First-principles data

PBE predicts that a neutral vacant nitrogen site in Ti3CN2 (P-3m1) (24-atom simulation cell) has an electronic density of states near the Fermi level (within about 0.4 eV) of 0.378 states/eV per atom.

LDA predicts that hexagonal yttria(11-20) surface (P-3m1) (5.5 Å thin film) has an EA of 1.92 eV. In experiments on Y2O3 (Ia-3), the electron affinity is 1.84 eV.

PBEsol predicts that scheelite-type AgO4I(001) surface (5.8 Å thin film) has a mean distance to the closest neighbouring atom of 1.885 Å, a film thickness measured between the outermost atomic centers of 4.903 Å and a minimum nearest-neighbour distance of 1.791 Å.

PET-MAD-S 1.6 (machine-learned potential) predicts that the (001) surface of potassium tetrafluoropalladate(II) (I4/mmm) (12.8 Å thin film) has a specific surface energy of 0.25 J/m^2.

AM05 gives the (010) surface of alumotantite (aluminum tantalate) (11.3 Å thin film) an EA of 3.66 eV.

PBEsol predicts that a boron substitutional on silicon in α-cristobalite silica (with 25% boron) has a net spin magnetisation per cell of 1 μ_B and a maximum site-projected spin moment of 0.159 μ_B.

LDA predicts that a lutetium substitutional on zirconium in calcium zirconate (P3m1) (at a (0001) biaxial strain of +2% (ordered structure's axes), site fraction 1/6) has a net spin magnetisation per cell of 0.997 μ_B and a maximum site-projected spin moment of 0.094 μ_B.

WC gives corundum-type titanium(III) oxide(0001) surface (R-3c) (6.9 Å thin film) a specific surface energy of 1.95 J/m^2.

PBEsol gives a tantalum substitutional on molybdenum in cubic molybdenum(VI) oxide (substituted fraction x = 1/8) (remark: doubtful) an electronic density of states near the Fermi level (within about 0.4 eV) of 0.228 states/eV per atom.

PET-OMAD-S (machine-learned potential) gives InAl6 (C2/m) a mean atomic volume of 17.6 Å^3/atom.

PET-OMat-S (machine-learned potential) gives the neutral nitrogen self-interstitial in Hf2Ti3CN4 (R3m) (40-atom cell, μ_i = μ_i(pure element)) an E_form of 3.25 eV.

PBE+D3(BJ) gives Bi2Sb2Se3Te3 (Cm) an a-axis length of 7.281 Å, a lattice parameter b of 4.207 Å and a c-axis length of 19.62 Å.

PET-OMat-S (machine-learned potential) gives CoFe (Imma) a mean atomic volume of 11.4 Å^3/atom. Experimentally, CoFe (Pm-3m) has a volume of 11.66 Å³/atom (diffraction).

PBE gives CrFeB8 (P2/m) a heat of formation of -0.25 eV per atom.

PBE gives monoclinic gallium(III) oxide(100) surface (17.9 Å thin film) an IP of 7.02 eV.

PBE+D3(BJ) gives a neutral C interstitial in TiVI6 (P-31m) (24-atom cell) an electronic density of states near the Fermi level (within about 0.4 eV) of 0.555 states/eV per atom, an electron spin polarization in an energy window around E_F of 58.17 %, a net spin magnetisation per cell of 6.6 μ_B and a maximum site-projected spin moment of 2.218 μ_B.

PBEsol+U gives an isolated sheet of WMoO4 (Cm) (1 layer thick) an EA of 5.61 eV.

PBEsol gives K2NaSb (P6_3mc) a m_e* of 0.09 mₑ.

PBEsol predicts that CaPbTi2O6 (Pmm2) has an average high-frequency dielectric constant of 5.791.

Tersoff (force field) predicts that CSi3 (R3m) has a mean atomic volume of 14.5 Å^3/atom.

PBEsol gives MgZn3Si4N8 (P1) a heat of formation of -0.99 eV per atom.

PET-MAD-S 1.6 (machine-learned potential) gives cubic barium chloride (Fm-3m) a heat of formation of -2.98 eV per atom. Experimentally, BaCl2 (Pnma) has a formation enthalpy of -858.6 kJ/mol.

HSE06@PBE gives MgZnTe2 (P3m1) a theoretical band gap E_g of 2.14 eV.

PET-OMat-S (machine-learned potential) gives Hg2ZnTe3 (Imm2) a frequency of the lowest Γ-point optical mode (negative values denote imaginary frequencies) of 24.82 1/cm.